{"compound": "K2MgH3F", "space_group": "Immm, #71", "system": "external pressure of 4.5 GPa", "method": "r2SCAN+D4", "theoretical electronic band gap [eV]": 4.3}
{"compound": "ZnHfO3", "space_group": "Amm2, #38", "method": "PBEsol", "remark": "doubtful: two programs disagree under PBEsol", "wavenumber of the lowest-lying optical phonon at the Brillouin zone centre (negative if imaginary) [cm^-1]": 27.97}
{"compound": "SnGeSi4", "space_group": "I-4m2, #119", "method": "PBEsol", "elastic stiffness constant C33 [GPa]": 129.1, "elastic stiffness constant C44 [GPa]": 60.18, "Poisson's ratio from the Hill-averaged bulk and shear moduli": 0.234, "calculated Vickers hardness (empirical relation) [GPa]": 7.596, "polycrystalline longitudinal sound velocity [km/s]": 6.230, "vt (polycrystal) [km/s]": 3.672}
{"compound": "2H-WSe2", "space_group": "P63/mmc, #194", "system": "-1% [11-20] uniaxial strain", "method": "r2SCAN+D3(BJ)", "unit-cell edge length a [Å]": 3.296, "lattice parameter c [Å]": 13.10, "D_calc [g/cm³]": 9.269, "mean nearest-neighbor separation [Å]": 2.525, "min. W–1NN distance [Å]": 2.525, "longest center-to-vertex distance in the W coordination polyhedron [Å]": 2.533, "expt.": "unstrained WSe2 (P63/mmc): a = 3.29, c = 12.97 Å (diffraction); unstrained WSe2 (hexagonal, P63/mmc): density = 9.2 g/cm³ (298 K)"}